| Compound | Symmetry | System | Theory | Remark | Calculated band gap [eV] | experimental value |
|---|---|---|---|---|---|---|
| B5N4As | I-4 | on the lattice of B5N4P | HSE06 | - | 4.22 | - |
| Al3Ga3P4Sb2 | Pmm2 | - | DD-RSH-CAM | - | 1.40 | - |
| MnMo4 | R-3m | - | HSE06 | not the ground state | 0.00 | - |
| As2La2O2PdZn | P-4m2 | +1.6% uniaxial deformation along [100], cell otherwise fixed | HSE06 | - | 0.00 | - |
| ordered Mg0.75Hg0.25Se | P-43m | +0.8% isotropic strain within the (111) plane | HSE06 | - | 2.22 | - |
| hexagonal antiperovskite Ba3BiN | - | - | HSE06 | - | 1.47 | - |
| HfSnTe4 | I-4 | - | HSE06 | - | 0.82 | - |
| Se3TlY | R3m | - | rev-vdW-DF2 | - | 0.50 | - |
| NbRh | P4/mmm | +3.6% shear strain between [100] and [001] | HISS | - | 0.00 | unstrained NbRh (L1_0, P4/mmm): band gap = 0 eV (a metal, no gap) |
| Al4AsGaSb4 | R3m | +1.5% isotropic strain within the (0001) plane | HSE06 | - | 0.38 | - |
| AlLi2 | Cmmm | - | HISS | - | 0.00 | - |
| Ga2O3 | R-3 | at 3 GPa | r2SCAN | - | 3.67 | Ga2O3 (β, C2/m) at ambient pressure: band gap = 4.85 eV |
| AGGS | I-4 | - | DD-r2SCANH | - | 3.52 | AgGaGeS4 (Fdd2): band gap = 2.83 eV |
| La6As3P | Cm | +1% uniaxial strain along [100] | AM05 | - | 0.00 | - |
| HgSe3TeZn3 | Pmm2 | - | HISS | - | 1.69 | - |
| Ag3W | Pmmm | - | HSE06 | - | 0.00 | - |
| Mo3Ta5 | P4/mmm | - | HSE06 | - | 0.00 | - |
| PtRu7 | P-6m2 | - | HSEsol+SOC | - | 0.00 | - |
| FeGaGe | F-43m | - | HSEsol | - | 0.00 | - |
| Br5Cs2Mo | P4/mmm | - | HISS | not the ground state | 2.44 | - |
| MgSe2 | R-3m | - | HSE06 | - | 0.80 | - |
| AgAlO8Se2 | C2/m | - | TASK | - | 3.08 | - |
| CsHgI6In | P312 | - | MS-B86bl | - | 1.83 | - |
| CoGeSi | P21/m | - | AM05 | - | 0.00 | - |
| CGa2Mn2Y | P4/mmm | -3% strain applied along the [100] axis | HISS | - | 0.00 | - |
| AuCoCu | P3m1 | +3% isotropic strain within the (11-20) plane | PBEsol+SOC | - | 0.00 | - |
| sulfur | P3_221 | sheared by +1.2% between the [1-100] and [11-20] axes | HSE06+D3 | - | 3.46 | unstrained S (Fddd): band gap = 2.6 eV (300 K) |
| CsKLi2ZrSe4 | P2 | -3% uniaxial strain along [100], other dimensions held | DD-PBE0 | - | 4.06 | - |
| Br2Cl4Cs2Hf | C2/m | +2% isotropic strain within the (100) plane | M11 | - | 10.21 | - |
| tetradymite (Bi2STe2) | R-3m | sheared by +2.4% between the [11-20] and [0001] axes | HSE06 | - | 0.74 | unstrained Bi2STe2 (R-3m): band gap = 0.22 eV (polycrystal, from the Seebeck coefficient against temperature) |
| CuGaSTe | I2_12_12_1 | - | revM11 | - | 5.81 | - |
| Cu2SbSn | R3m | - | HISS | - | 0.00 | - |